First-principles data

According to r2SCAN, a Ba atom occupying an Y lattice site in rhombohedral LaYAl₂O₆ in No. 155 (1 in 4) has an a-axis length of 5.345 Å, a unit-cell parameter c of 12.98 Å, a mean distance between the dopant and its 3 nearest neighbours of 2.579 Å and a volume change per atom of 1.718 %. At the HSE06 level, the (110) surface of zinc-blende ZnS in F-43m (5.7 Å film) shows an E_vac − E_VBM of 6.7 eV. Experimentally, it has an ionisation energy of 7.5 eV ((110) face, photoemission). At the PBE level, orthorhombic TiPd₂Ag in No. 59 shows a lowest ω_opt(Γ) (< 0 if imaginary) of 91.87 cm⁻¹. According to r2SCAN, CuAu-type LiBi has an a-axis length of 3.344 Å, a unit-cell parameter c of 4.228 Å, a theoretical density of 7.583 g cm⁻³, an average nearest-neighbour interatomic distance of 3.172 Å and a separation of the closest pair of atoms of 3.172 Å. Experiment gives it a = 3.368, c = 4.256 Å (CuAu (L1_0) type, room-temperature modification, 2-atom tetragonal cell) and a density of 7.43 g/cm³ (tetragonal, X-ray). At the HSE06@PBE level, a two-dimensional structure of trigonal HfSSe in No. 156 (4 layers) shows an E_vac − E_VBM of 6.1 eV. At the r2SCAN level, a sheet of ε-InSe in P-6m2 (2 layers) shows an E_vac − E_VBM of 5.9 eV. According to HSE06@PBE, the (001) surface of LiAlO2 in P41212 (4.7 Å film) has a calculated direct gap E_g,dir of 5.082 eV. At the PBEsol level, zinc-blende FeN shows an a-axis length of 4.175 Å, a theoretical density of 6.375 g cm⁻³, an average nearest-neighbour interatomic distance of 1.808 Å and a separation of the closest pair of atoms of 1.808 Å. As measured, it has a = 4.33 Å (γ″, zincblende). At the PBE+D3 level, a neutral vacant I site (next to 3 Cd) in rhombohedral PbCdI₄ in No. 166 (24-atom cell) (remark: doubtful) shows a net spin magnetisation per cell of 0.000 μ_B and a largest on-site spin moment of 0.000 μ_B. According to revPBE+D3(BJ), cubic Ag₃Zn in No. 221 has a density of electronic states g(E) within roughly 0.4 eV on either side of the Fermi level of 0.270 states/eV per atom. According to MACE-MPA-0 (machine-learned potential), a neutral Si-on-Ge antisite (site 2 of 2) in Ge3SiO8 in Immm (36-atom cell, from the pure elements) has a defect formation energy of -2.8 eV. According to PBEsol, the orthorhombic Ta₂WMo₂(010) surface in No. 69 (6.8 Å film) has an E_vac − E_F of 4.8 eV.